Simulation summary

[SevenNet-l3i5 (machine-learned potential)] tetragonal ZrGa₃ in I4/mmm, tetragonal: formation energy = -0.48 eV/atom
[PBE+D4] B1 CdS, geometry optimized from Pmmn: formation energy = -0.64 eV/atom [experiment: CdS (α (hexagonal), P63mc): formation enthalpy -162 kJ/mol (298 K)]
[LAK] rhombohedral Sn₂SO₃ in R3̄m, rhombohedral (remark: doubtful: it includes the strain energy of another functional's geometry): formation energy = -1.41 eV/atom
[PBE+U] monoclinic AuFeHf₂F₁₁ in C2/m, monoclinic: formation energy = -3.36 eV/atom
[PBE+U] monoclinic Pb₂FeB₂O₆ in P2₁/c, monoclinic: formation energy = -2.15 eV/atom
[LAK] trigonal NiAgIn in P3m1, trigonal (remark: doubtful: it includes the strain energy of another functional's geometry): formation energy = 0.16 eV/atom
[PBEsol] monoclinic KH₂PO₃Te in Cm, monoclinic: formation energy = -1.44 eV/atom
[PBE+D3(BJ)] monoclinic SrGa₂As₂ in P2₁/c, monoclinic (remark: doubtful: it includes the strain energy of another functional's geometry): formation energy = -0.62 eV/atom
[PET-OMat-S (machine-learned potential)] tetragonal YInGaN₃ in I4mm, tetragonal: formation energy = -0.44 eV/atom
[PBE+U] BaV2O6 in C222: formation energy = -2.71 eV/atom [experiment: formation enthalpy -2280 kJ/mol (298 K, thermochemical tables)]
[optB88-vdW] In2O3 in Pbcn (remark: doubtful: it includes the strain energy of another functional's geometry): formation energy = -1.78 eV/atom [experiment: In2O3 (Ia-3): formation enthalpy -221.3 kcal/mol (298 K)]
[PBE+SOC] monoclinic IrPt₃Al₄ in Pm, monoclinic (remark: doubtful: it includes the strain energy of another functional's geometry): formation energy = -0.83 eV/atom
[MACE-MPA-0 (machine-learned potential)] rhombohedral AgSbTi₂O₆ in R3, rhombohedral: formation energy = -2.27 eV/atom
[PBEsol] Co3NiCu in R3m: formation energy = 0.06 eV/atom
[PBE] orthorhombic NaLaTi₂O₆ in Amm2, orthorhombic: formation energy = -3.06 eV/atom
[PET-OMAD-S (machine-learned potential)] tetragonal KAg₂PS₄ in I4̄2m, tetragonal: formation energy = -0.50 eV/atom
[LDA] orthorhombic Al₂NP in Amm2, orthorhombic (remark: doubtful: it includes the strain energy of another functional's geometry): formation energy = -0.41 eV/atom
[optB86b-vdW] tetragonal HfGeO₄ in I4₁md, tetragonal (remark: doubtful: it includes the strain energy of another functional's geometry): formation energy = -2.73 eV/atom
[PBEsol] Si5GeSb8 in Cc (remark: doubtful: it includes the strain energy of another functional's geometry): formation energy = 0.30 eV/atom
[MACE-MPA-0 (machine-learned potential)] ZrSi3O8 in Cmmm: formation energy = -2.80 eV/atom
[PBEsol] trigonal Ge₂Au₂Te₅ in P3̄m1, trigonal: formation energy = -0.06 eV/atom
[PBE] orthorhombic Ga₂B₂N₃P in Pmm2, orthorhombic (remark: doubtful: it includes the strain energy of another functional's geometry): formation energy = 0.14 eV/atom
[PBE] monoclinic PdNiSi₂ in Pm, monoclinic: formation energy = -0.47 eV/atom
[LDA] sodalite-type MgO: formation energy = -2.89 eV/atom [experiment: MgO (NaCl type, Fm-3m): formation enthalpy -601.7 kJ/mol, or -3.118 eV/atom (298 K)]
[PBEsol] trigonal Co₂PdSi₆ in P3̄m1, trigonal (remark: doubtful: it includes the strain energy of another functional's geometry): formation energy = -0.47 eV/atom
[PBEsol] MnFe3 in P-6m2: formation energy = -0.04 eV/atom
[PBEsol] trigonal CaHgZn₂S₄ in P3m1, trigonal (remark: doubtful: it includes the strain energy of another functional's geometry): formation energy = -0.85 eV/atom
[PET-OMat-S (machine-learned potential)] rhombohedral SnSb₂Se₂Te₂ in R3m, rhombohedral (remark: doubtful: it includes the strain energy of another functional's geometry): formation energy = -0.23 eV/atom
[PBEsol] orthorhombic Ru₃Ir₂NiCu₂ in C222, orthorhombic: formation energy = 0.17 eV/atom
[MACE-MPA-0 (machine-learned potential)] trigonal CrPtSe₂ in P3̄m1, trigonal: formation energy = -0.16 eV/atom
[r²SCAN] tetragonal MgCu₂ in I4/mmm, tetragonal (remark: doubtful: it includes the strain energy of another functional's geometry): formation energy = -0.02 eV/atom [experiment: MgCu2 (Fd-3m): formation enthalpy -33.55 kJ/mol (298 K)]
[PBE+D3(BJ)] MoReS3Se in P3m1: formation energy = -0.64 eV/atom